Computed values

When MgZnGeO₄ [I2₁2₁2₁, No. 24] (+2.4% uniaxial strain along [010], other dimensions held) is calculated with MACE-MPA-0 (machine-learned potential), the energy relative to the unstrained cell is 2.755 meV/atom and the uniaxial stress, positive in tension is 2.972 GPa.
We ran PET-OMat-S (machine-learned potential) on Mo₃C₂P [R32, No. 155] (-1% biaxial strain in the (0001) plane) and found that its volume is 12 Å³/atom.
We ran WC on cubic perovskite SrNbO₃ (-2.4% biaxial strain in the (001) plane) (remark: doubtful: it includes the strain energy of another functional's geometry) and found that its energy relative to the unstrained cell is 3.563 meV/atom.
When SnGeO2 [Pmc21] is calculated with MS2 (remark: doubtful: it includes the strain energy of another functional's geometry), the formation energy is -1.2 eV/atom.
When PbTiO₂Te [I4mm, No. 107] is calculated with rev-vdW-DF2, the density of states within about 0.2 eV of the Fermi level is 0.278 states/eV per atom.
We ran PBEsol on Ti₈Si₅Ge₃ [P2/m, No. 10] and found that its calculated band gap is 0.0 eV.
We ran PET-MAD-S 1.6+D3(BJ) (machine-learned potential) on Sb₄Se₃S₃ [Pmn2₁, No. 31] (-2.4% biaxial strain in the (010) plane, other dimensions held) and found that its energy relative to the unstrained cell is 8.048 meV/atom and its mean in-plane stress, positive in tension is -2.185 GPa.
When TaNbC₂ [P3̄m1, No. 164] is calculated with PBE, the resistivity times mean free path, ρλ (in the basal plane) is 13.57 10⁻¹⁶ Ω m² and the resistivity times mean free path, ρλ (along c) is 8.266 10⁻¹⁶ Ω m².
We ran WC on Zn2GeSiN4 [P21] (-2% uniaxial strain along [100]) and found that its calculated smallest direct gap is 2.425 eV.
When InGaAs2 [Cm] (-1.2% uniaxial strain along [100]) is calculated with PBE, the longest distance from As to its first shell of neighbours is 2.674 Å and the mean transverse strain is 0.314 %.
When PtNiSi₂ [P2₁, No. 4] is calculated with PBEsol, the volume is 13 Å³/atom.
When CsCl-type ZnLa [Pm-3m] is calculated with r2SCAN, the bulk modulus is 49 GPa.
We ran PET-OMAD-S (machine-learned potential) on hcp Pd [P63/mmc] (+2% biaxial strain in the (10-10) plane) and found that its energy relative to the unstrained cell is 6.764 meV/atom and its mean in-plane stress, positive in tension is 3.898 GPa.
When InGaN₂ [P3m1, No. 156] (+2.4% biaxial strain in the (0001) plane, other dimensions held) is calculated with HSE06@PBE, the calculated band gap is 1.1 eV. Measurements on In0.5Ga0.5N (alloy, wurtzite, P63mc) find a band gap of 1.75 eV (film, 295 K, optical absorption).
We ran PBE on Ti4Ge3C [P-43m] (remark: doubtful: it includes the strain energy of another functional's geometry) and found that its formation energy is 0.2 eV/atom.
When MgCdCoO3 [P3m1] is calculated with PW91 (remark: doubtful: it includes the strain energy of another functional's geometry), the formation energy is -1.4 eV/atom.
We ran GW (G0W0@PBE) on GaAl3N4 [P3m1] (+3% biaxial strain in the (0001) plane) and found that its calculated smallest direct gap is 4.397 eV. As measured, Al0.75Ga0.25N (alloy, wurtzite, P63mc) has a band gap of 5.25 eV (film, 300 K, deep-UV photoluminescence).
We ran MACE-MPA-0 (machine-learned potential) on HfW₅N₆ [P3̄1m, No. 162] and found that its bulk modulus is 438 GPa.
We ran PBEsol on Nb₄CN₃ [P3̄m1, No. 164] and found that its volume is 11 Å³/atom.
We ran HSE06@PBE on a sheet of CdSn3O4 and found that its calculated band gap is 2.3 eV.
We ran GFN1-xTB (tight binding) on a sheet of C (remark: without LO-TO splitting) and found that its highest zone-center phonon frequency is 1506 cm-1.
We ran PBE on CoRu₃Si₄ [Pm, No. 6] (at 4 GPa) and found that its volume is 13 Å³/atom.
When Mg₂HfSnO₆ [I4/m, No. 87] is calculated with PBEsol, the calculated band gap is 2.2 eV.
When LaAlO₃ [Imma, No. 74] is calculated with HSE06@PBE, the calculated smallest direct gap is 5.673 eV. Experiment gives LaAlO3 (R-3c) a band gap of 5.6 eV (single crystal, optical measurement).